DFT results

According to DFT-PBEsol, the Mg4Au2In (10-11) surface in R-3m (7.9 Å thick) has a surface energy γ of 0.9 J m-2.

At the DFT-PBEsol level, MgGa2GeN4 in I-42m shows a B0 of 173 GPa.

At the hybrid DFT (HSE06) level, the Ga3Al2P5 (1 0 0) surface in Imm2 (3.9 Å thick) shows a calculated band gap of 2.8 eV.

At the DD-RSH-CAM level, a Ta dopant on a vanadium site in scheelite-type scandium vanadate (1 out of 8) shows a calculated largest spacing between adjacent energy levels near the Fermi level of 5.058 eV and a calculated energy gap between occupied and unoccupied states of 5.058 eV. When undoped ScVO4 (I41/amd) is measured, the optical gap is 3.49 eV (77 K, lowest band of the luminescence excitation spectrum).